Simulation summary

Formula & Symmetry & Case & expt. & Method & Remark & Result \\
\hline
Pt₇Sr₃Zn₂ & C2/m, no. 12 & neutral Pt antisite on the Zn site (Pt_Zn), supercell size: 48 atoms, reference: pure elements & - & HSE06 hybrid DFT & doubtful: it includes the strain energy of another functional's geometry & formation energy E_f 0.8 eV \\
CaIn₉La₂ & P4/mmm, no. 123 & - & - & DFT-LDA & - & electronic density of states near the Fermi level (within about 0.4 eV) 0.504 states/eV per atom \\
AlNi₅ & Cmmm, no. 65 & Sn replacing Al (Sn_Al), 1 of 6 replaced & - & DFT (PBEsol) & - & ΔE_sub 1.2 eV \\
CdMgSe₃Zn & P3m1, no. 156 & - & - & r2SCAN meta-GGA & - & average electron effective mass 0.14 mₑ \\
GaTe₅Y₆ (0 1 0) surface & C2/m, no. 12 & 6.4 Å slab & - & PET-OMat-S (machine-learned potential) & - & E_surf 0.6 J m⁻² \\
CrRaS₂ & - & (001)-cut slab, thickness: approx. 9 Å, indexing: ordered cell, substitution: Se for outermost S & - & HSE06 hybrid DFT & doubtful & electron affinity (EA) 3.1 eV \\
CoIrLa₆ (101̄0) surface & R3̄, no. 148 & 7.8 Å slab & - & HSE06 hybrid DFT & - & work function 2.7 eV \\
GeHf₂O₈Ti & P2/m, no. 10 & neutral O vacancy (V_O) (next to 1 Hf and 2 Ti), 24 atoms/cell & - & WC & doubtful: the moment doesn't fit the electron count, so bands are partly filled on this k-mesh & calculated largest energy gap near the Fermi level 1.831 eV; calculated E_LUMO − E_HOMO 0.000 eV \\
perovskite GdNiO₃ (1 0 0) surface & Pnma, no. 62 & 5.5 Å slab & - & DFT (PBEsol) & - & ionization energy 5.6 eV \\
Cs₂NiPt₂Se₄ & Fmmm, no. 69 & - & - & PBEsol+U & - & harmonic mean of the directional hole effective masses 0.932 mₑ \\
CaGaSiSr & Amm2, no. 38 & neutral Sr vacancy (V_Sr), supercell size: 28 atoms, reference: pure elements & - & r2SCAN meta-GGA & - & formation energy E_f 2.9 eV \\
Ge₄Ir & P3₁21, no. 152 & - & - & DFT-LDA & - & electronic density of states near the Fermi level (within about 0.4 eV) 0.247 states/eV per atom \\
Ag₃Al₄Co₄CuNi₄ & Immm, no. 71 & - & - & HSE06 hybrid DFT & doubtful: it relaxed to a cell whose proportions differ from the given one's by over 8% & formation energy -0.2 eV/atom \\
AlAsGa₅Sb₅ & P3m1, no. 156 & - & - & DFT (PBEsol) & - & calculated E_LUMO − E_HOMO 0.000 eV \\
Au2GeBi2 & P-1 & - & - & HSE06 hybrid DFT & doubtful: it includes the strain energy of another functional's geometry & formation energy 0.1 eV/atom \\
B₄Ir₃Rh₃Sc₂ & P2/m, no. 10 & Fe replacing Ir (Fe_Ir) (site 1 of 2), 1 of 6 replaced & - & BEEF-vdW & doubtful: it includes the strain energy of another functional's geometry & ΔE_sub 0.3 eV \\
Ca₂Ge₃InIr₄ & C222, no. 21 & Ga replacing Ge (Ga_Ge) (5-fold site), 1 of 9 replaced & - & r2SCAN+SOC & - & electronic density of states near the Fermi level (within about 0.4 eV) 0.392 states/eV per atom \\
Ca2PbI6 & P-31m & sheet, 1 layer & - & vdW-DF3-opt1 & - & electron affinity (EA) 3.2 eV \\
La₂O₇Ti₂ & C2/m, no. 12 & neutral O vacancy (V_O) (site 1 of 3), supercell size: 33 atoms, reference: pure elements & - & r2SCAN meta-GGA & - & formation energy E_f 6.2 eV \\
Ir2ZnGa & P4/mmm & (110) surface, 12.7 Å film & - & TM & - & work function 5.1 eV \\
CaPPt & P6̄m2, no. 187 & - & - & r2SCAN+D3(BJ)+SOC & - & electronic density of states near the Fermi level (within about 0.2 eV) 0.409 states/eV per atom; average band velocity magnitude at EF 6.758 10⁵ m/s \\
Th3P4-type Sb₄U₃ & - & - & - & DFT (PBEsol) & doubtful: the moment doesn't fit the electron count, so bands are partly filled on this k-mesh & calculated E_LUMO − E_HOMO 0.000 eV \\
CaGaRhSr & - & (112̄0)-cut slab, thickness: approx. 11 Å, indexing: ordered cell, substitution: Sn for outermost Ga & - & HSE06 hybrid DFT & - & calculated E_gap 0.0 eV \\
AlPtSr₂ & R3m, no. 160 & - & - & HSE06 hybrid DFT & - & electronic density of states near the Fermi level (within about 0.2 eV) 0.665 states/eV per atom; average band velocity magnitude at EF 5.265 10⁵ m/s \\
NbRu₄Y₃ & P4/mmm, no. 123 & neutral Y vacancy (V_Y) (14-fold site), supercell size: 32 atoms, reference: pure elements & - & HSE06 hybrid DFT & doubtful: it includes the strain energy of another functional's geometry & formation energy E_f 5.0 eV \\
CuGeS₇Y₃ & P6₃, no. 173 & Cl replacing S (Cl_S) (site 2 of 3), 1 of 28 replaced & - & r2SCAN+D3(BJ)-ATM & - & ΔE_sub 0.7 eV \\
Al₈Mo₃ & C2/m, no. 12 & Au replacing Al (Au_Al) (site 4 of 4), 1 of 24 replaced & - & optB88-vdW & doubtful: it includes the strain energy of another functional's geometry & ΔE_sub 1.5 eV \\
Ag₂CdS₄Si & Pmn2₁, no. 31 & Hf replacing Cd (Hf_Cd), 1 of 4 replaced & undoped Ag2CdS4Si (Pmn21): band gap = 2.56 eV (powder, diffuse reflectance) & DD-r2SCANH & - & calculated largest energy gap near the Fermi level 2.363 eV; calculated E_LUMO − E_HOMO 0.510 eV \\
Ag₂Al₂Cu (0 1 0) surface & Imm2, no. 44 & 7.5 Å slab & - & r2SCAN+SOC & - & work function 4.2 eV \\
AgBa₂Pd₃Sb₄ & P4̄m2, no. 115 & - & - & HSE06 hybrid DFT & - & electronic density of states near the Fermi level (within about 0.4 eV) 0.384 states/eV per atom \\
Cd₂HgSe₃ & P2₁, no. 4 & neutral Cd antisite on the Hg site (Cd_Hg), supercell size: 24 atoms, reference: pure elements & - & r2SCAN meta-GGA & - & formation energy E_f -1.0 eV \\
P₃Tc₂ (1 0 0) surface & C2/m, no. 12 & 10.2 Å slab & - & HSE06 hybrid DFT & - & calculated E_gap 0.0 eV \\